The (001) face of rock-salt lead monotelluride (13.1 Å film) was studied in HSE06@PBE, where its calculated Eg^dir equals 1.549 eV. Experimentally, bulk PbTe (rocksalt, Fm-3m) has a smallest direct gap of 0.32 eV (300 K, direct).
Within HSE06+D3(BJ), the (110) surface of rock-salt SrTe in Fm-3m (7.1 Å film) is found to have a calculated Eg^dir of 1.651 eV. In experiments on bulk SrTe (Fm-3m), the smallest direct gap is 3.6 eV (optical spectroscopy).
The (100) surface of GeSi3O8 in Cmmm (9.1 Å film) was studied in HSE06@PBE, where its calculated Eg^dir equals 4.825 eV.
Within r²SCAN, the (100) face of NaCuSe in P4/nmm (10.1 Å film) is found to have a calculated Eg^dir of 0.498 eV.
ordered Ge₀.₂₅Si₀.₇₅ in R3m was studied in r²SCAN, where its calculated Eg^dir equals 1.450 eV.
Within DFT-LDA, a sheet of BiNbS2Se2 in Pm (3 layers) (remark: doubtful: the gap is so narrow that the bands may be crossed or inverted) is found to have a calculated Eg^dir of 0.154 eV.
Within HSE06@PBE, the (001) surface of diamond cubic Si in Fd-3m (16.3 Å film, hydrogen-capped) is found to have a calculated Eg^dir of 1.516 eV. As measured, bulk Si (Fd-3m) has a smallest direct gap of 3.4 eV (298 K, at Γ).
Within HSE06@PBE, a two-dimensional crystal of cadmium dichloride in R-3m (1 layer) is found to have a calculated Eg^dir of 5.246 eV. Experimentally, bulk CdCl2 (R-3m) has a band gap of 6.4 eV (single crystal, near-normal-incidence reflectance).